DFT results

Within DFT-r2SCAN, trigonal Ta₃Mn₈Zn (No. 156) is found to have a shear modulus of 92.2 GPa, a Young's modulus of 213 GPa, a Poisson ratio of 0.15, a density of 10.4 g/cm³, a hydrostatic bulk modulus of 101 GPa and a universal anisotropy index of 0.08.

hexagonal YScZn₂Sn₂ (No. 194) was studied in DFT-r2SCAN, where its states at Fermi level with spin-orbit coupling equals 0.18 per eV per atom.

Rb2CrI2Cl2 (Cmce) was studied in r²SCAN+U+rVV10, where its field gradient Vzz (Rb) equals 1.04 ×10²¹ V/m², its field gradient's asymmetry (Rb) equals 0.00, its quadrupole coupling size (Rb) equals 3.36 MHz, its highest NQR line (Rb) equals 1.68 MHz, its field gradient Vzz (Cr) equals -4.15 ×10²¹ V/m² and its field gradient's asymmetry (Cr) equals 0.22.

orthorhombic Pr₆N₃S₄Br (No. 62) was studied in DFT-r2SCAN, where its nearest neighbours (Pr–N) equals 2.22 Å, its nearest neighbours (Pr–S) equals 2.81 Å and its nearest neighbours (Pr–Br) equals 3.15 Å.

CaAgZn (C2/m) was studied in DFT-r2SCAN, where its plasma frequency equals 5.03 eV, its rms Fermi velocity equals 6.33 ×10⁵ m/s, its resistivity times mean free path equals 13.3 ×10⁻¹⁶ Ω m², its lowest plasma frequency equals 4.33 eV, its highest plasma frequency equals 5.90 eV and its resistivity times mean free path along best axis equals 10.3 ×10⁻¹⁶ Ω m².

Within r²SCAN+rVV10, rhombohedral Na₂TlHoBr₆ (No. 146) is found to have an electron effective mass of 2.50 m_e.

Within DFT-HSE06, monoclinic CrTaO₄ (No. 14) is found to have a computed least direct gap of 3.53 eV and a computed band gap with spin-orbit coupling of 3.47 eV. Experimentally, CrTaO4 (alloy, P42/mnm) has a band gap of 2.82 eV (UV-vis diffuse reflectance).

orthorhombic NaHgCl₃ (No. 62) was studied in DFT-r2SCAN, where its r2SCAN gap without the coupling equals 3.09 eV.

Within DFT-r2SCAN, ZrAu6Ga (C2/m) is found to have a reflectance (450 nm) of 57 %, a reflectance (550 nm) of 58 %, a reflectance (633 nm) of 63 % and a reflectance (650 nm) of 64 %.

monoclinic Sr₃Cu₄Zn₂ (No. 12) was studied in DFT-r2SCAN, where its formation energy equals -0.12 eV/atom.

Within DFT-r2SCAN, MgTiRhIn (P4mm) is found to have a log moment slope with log volume of 5.77 and a hydrostatic bulk modulus of 86.1 GPa.

trigonal Hg₃ZrSe₂F₆ (No. 164) was studied in r²SCAN shifted to the HSE06 gap, where its refractive index at long wavelengths equals 2.02, its electronic permittivity equals 4.10, its refractive index at 589 nm equals 2.09, its birefringence at long wavelengths equals 0.096, its birefringence at 589 nm equals 0.108 and its Abbe number equals 20.

Within r²SCAN+rVV10, monoclinic Tl₅PaTe₄ (No. 12) is found to have a formation energy of -0.50 eV/atom.

Within r²SCAN+rVV10, Tl2GeCl2F4 (C2/m) is found to have a field gradient Vzz (Cl) of 14.4 ×10²¹ V/m², a field gradient's asymmetry (Cl) of 0.11, a quadrupole coupling size (Cl) of 28.4 MHz, a highest NQR line (Cl) of 14.2 MHz, a field gradient Vzz (F) of 14.7 ×10²¹ V/m² and a field gradient's asymmetry (F) of 0.12.

monoclinic Sc₂Mn₂Ga₂C (No. 12) was studied in DFT-r2SCAN (remark: metallic, and in good metals electrons carry most of the heat), where its bulk over shear modulus equals 1.37, its longitudinal sound speed equals 5.83 km/s, its transverse sound speed equals 3.55 km/s, its mean sound speed equals 3.92 km/s, its Debye temperature equals 467 K and its minimum lattice thermal conductivity equals 1.2 W/(m K).

CaFeV(P2O7)2 (P1) was studied in r²SCAN+U, where its field gradient Vzz (V) equals -7.79 ×10²¹ V/m², its field gradient's asymmetry (V) equals 0.46, its quadrupole coupling size (V) equals 9.79 MHz and its highest NQR line (V) equals 2.05 MHz.

Within DFT-r2SCAN, tetragonal HfTiMnFe (No. 99) is found to have a mean interband ε2 from 800 to 2500 nm of 24.

cubic Fr₂LiCeCl₆ (No. 225) was studied in r²SCAN+U, where its magnetisation equals 0.037 T.

orthorhombic YCo₂Si₄ (No. 62) was studied in DFT-r2SCAN, where its states at the Fermi level equals 0.24 per eV per atom.

Within r²SCAN+rVV10, tetragonal Tl₃Re₂OBr₁₀ (No. 139) is found to have an energy above hull of 49 meV/atom, a cohesive energy of 3.28 eV/atom, a density of 6.27 g/cm³ and a formation energy with spin-orbit coupling of -0.697 eV/atom.

orthorhombic Ba₂Cu₅Zn₅ (No. 47) was studied in DFT-r2SCAN, where its states at the Fermi level equals 0.47 per eV per atom.

monoclinic KFe₂(HSeO₃)(SeO₃)₃ (No. 3) was studied in r²SCAN+U, where its magnetic moment equals 0.00 μB/atom.

Within DFT-r2SCAN, the 99Ru Mössbauer spectrum of trigonal CaRuVO₆ (No. 163) is found to have an isomer shift against Ru metal (Ru) of 0.06 mm/s, a quadrupole coupling (Ru) of 0.11 mm/s, a field gradient Vzz (Ru) of 1.46 ×10²¹ V/m² and a field gradient's asymmetry (Ru) of 0.16.

Within DFT-r2SCAN, TaZn (Cmme) is found to have a quadrupole coupling size (Zn) of 9.25 MHz and a highest NQR line (Zn) of 2.74 MHz.

Cs4Mn2PdF12 (I41/amd) was studied in r²SCAN+U, where its electron effective mass equals 2.00 m_e.

Ca2ZnAl7 (P-4m2) was studied in DFT-r2SCAN, where its states at the Fermi level equals 0.22 per eV per atom.

Within DFT-r2SCAN, cubic Sr₄YTi₃O₁₂ (No. 229) is found to have a reflectance (450 nm) of 16 %, a reflectance (550 nm) of 13 %, a reflectance (633 nm) of 12 % and a reflectance (650 nm) of 12 %.

Within DFT-r2SCAN, rhombohedral Zn₆Ga₈Sn (No. 148) is found to have a states at the Fermi level per eV per atom of its element (Zn 3d) of 0.008, a states at the Fermi level per eV per atom of its element (Ga 4s) of 0.094, a states at the Fermi level per eV per atom of its element (Ga 4p) of 0.27, a states at the Fermi level per eV per atom of its element (Sn 5s) of 0.062 and a states at the Fermi level per eV per atom of its element (Sn 5p) of 0.49.

Within DFT-HSE06, rhombohedral YIn(BO₃)₂ (No. 148) is found to have a computed band gap of 5.83 eV.

Within DFT-r2SCAN, orthorhombic Ba₂Sr₄Ca₃ (No. 69) is found to have a formation energy of 0.02 eV/atom.

Within DFT-r2SCAN, triclinic ordered CuIn₀.₅Al₀.₅SeS (No. 1) is found to have an electron effective mass of 0.17 m_e.

monoclinic CsSrPSe₄ (No. 11) was studied in r²SCAN+rVV10 shifted to the HSE06 gap, where its refractive index at 589 nm (at 51° from c) equals 2.24, its refractive index at 589 nm (along b) equals 2.34 and its refractive index at 589 nm (at 31° from a) equals 2.34.